r²SCAN gives PtCu3Au2 (Cmmm, #65) a ρλ along the worst axis of 11.5 ×10⁻¹⁶ Ω m². r²SCAN predicts that ZrNb2 (P63/mmc) has an electric field gradient (EFG) Vzz at zirconium nuclei of -0.01 ×10²¹ V/m². HSE predicts that Rb2TeSe2 (Cmc2_1, #36) has a calculated VBM–CBM gap of 1.47 eV. r²SCAN predicts that IrPdGe2 (P2_1/m, #11) has an Ir 5d electron count per atom (filled states) of 8.1, an Ir 5d-band center vs. EF (occupied states) of -3.26 eV, a Pd 4d electron count per atom (filled states) of 9.2, a Pd 4d-band center vs. EF (occupied states) of -3.82 eV, a Ge 4s electron count per atom (filled states) of 1.4 and a Ge 4s-band center vs. EF (occupied states) of -9.18 eV. r²SCAN predicts that MnNi2Pt (P4/mmm, #123) has a density of states at the Fermi level with spin-orbit coupling of 0.48 per eV per atom and an E_coh (SOC) of 4.73 eV/atom. r2SCAN+rVV10 predicts that Cs3Na3PbBr8 (R-3m, #166) has a Na–Br nearest-neighbor distance of 3.00 Å, a Pb–Br nearest-neighbor distance of 3.04 Å and a Cs–Br nearest-neighbor distance of 3.55 Å. r²SCAN predicts that YMgCuAg (F-43m, #216) has an optical dielectric constant (real part, 633 nm) of -8.3 and an imaginary part of the dielectric function at 633 nm of 5.5. r²SCAN gives MgIn2As2 (P6_3/mmc, #194) an optical dielectric constant (real part, 633 nm) of 20 and an imaginary part of the dielectric function at 633 nm of 7.4. r²SCAN predicts that Mg2Cu4Au3 (C2/m, #12) has an optical dielectric constant (real part, 633 nm) of -14 and an imaginary part of the dielectric function at 633 nm of 6.1. r²SCAN predicts that Zr3Ni20B6 (Fm-3m, #225) has a DOS at EF of 0.65 per eV per atom. r²SCAN gives La3Sc4Ga4 (Immm, #71) a Sc magnetic moment of 0.26 μ_B. r2SCAN+rVV10 predicts that Fr3H2Cl (P-3m1, #164) has an energy offset between the first and second valence bands of 0.49 eV. r²SCAN predicts that ZnScF5 (C2/c, #15) has a CBM effective mass of 0.80 m0. HSE gives Na6MgS4 (P6_3mc, #186) a calculated VBM–CBM gap of 3.56 eV. r²SCAN gives CaRuSi2 (P2_1/m, #11) a second-order elastic constant C46 of -5.9 GPa. r²SCAN gives Mg4In3Sn (Pmma, #51) an In 5s contribution to N(EF) in states per eV per In atom of 0.12, an In 5p contribution to N(EF) in states per eV per In atom of 0.45, a Sn 5s contribution to N(EF) in states per eV per Sn atom of 0.084 and a Sn 5p contribution to N(EF) in states per eV per Sn atom of 0.41. r²SCAN gives Na2CuV2O4F6·2H2O (P2_1/c, #14) a Pugh's ductility index (B/G) of 1.83, a speed of longitudinal sound waves of 5.10 km/s, a shear-wave speed cs of 2.87 km/s, a Debye-averaged speed of sound of 3.19 km/s, a θD of 436 K and a theoretical minimum κL of 1.3 W/m-K. r²SCAN gives Sc3Ru2Ag (P4/mmm, #123) an electric field gradient (EFG) Vzz at ruthenium nuclei of 4.00 ×10²¹ V/m², an EFG asymmetry (Ru) of 0.00, a magnitude of CQ(Ru) of 44.5 MHz, a highest pure quadrupole resonance frequency of ruthenium of 13.3 MHz, an electric field gradient (EFG) Vzz at silver nuclei of -7.29 ×10²¹ V/m² and an EFG asymmetry (Ag) of 0.00. r2SCAN+U predicts that SrMoSiO5 (C2/c, #15) has an AFM ordering temperature (TN) of 87 K, a TMF of 396 K, a Curie–Weiss θ of 373 K, a total magnon bandwidth W_mag of 211 meV, a highest magnon speed of 9.0 km/s and a spin-wave velocity along the slowest direction of 1.4 km/s. r²SCAN gives BiCdNpO6 (P-31c) a m*_DOS (electrons) of 48 m0, a conduction-band effective DOS at 300 K of 8.4e+21 cm⁻³, an energy separation to the next conduction band of 0.00 eV, an effective mass of holes of 1.8 m0, a valence-band density-of-states effective mass of 5.4 m0 and a Nv at 300 K of 3.1e+20 cm⁻³. r²SCAN gives CaMgSn (P-62m, #189) an electric field gradient (EFG) Vzz at calcium nuclei of 2.01 ×10²¹ V/m², an EFG asymmetry (Ca) of 0.33, a magnitude of CQ(Ca) of 1.98 MHz, a highest pure quadrupole resonance frequency of calcium of 0.420 MHz, an electric field gradient (EFG) Vzz at magnesium nuclei of 0.59 ×10²¹ V/m² and an EFG asymmetry (Mg) of 0.73. r²SCAN gives Nb5Si3 (I4/mcm, #140) a mean atomic volume of 16.0 Å3/atom. As measured, Nb5Si3 (I4/mcm) has a volume of 15.91 Å³/atom (diffraction). r²SCAN predicts that RuSbO4 (P2_1/c, #14) has a hole band mass in a direction inclined at 7° to [001] of 3.0 m0, a mh* (7° from a*) of 6.0 m0 and a hole eff. mass (b direction) of 10 m0. HSE predicts that Fe(BF4)2 (C2/m, #12) has a calculated minimum direct band gap of 4.40 eV.